Calculated properties

When cubic CdTe ((110)-plane biaxial strain: -2%) is calculated with DFT-r2SCAN, the frequency of the lowest Γ-point optical mode (negative values denote imaginary frequencies) is 140.2 cm-1, the average lattice thermal conductivity at 300 K is 5.844 W/mK and the κl,avg (300 K, no isotope scattering) is 5.991 W/mK. When unstrained CdTe (F-43m) is measured, the thermal conductivity is 7.5 W/(m K) (300 K).
We ran DFT-HSE06 on Ba2CrTeO6 (Fm-3m) and found that its frequency of the lowest Γ-point optical mode (negative values denote imaginary frequencies) is 121.7 cm-1.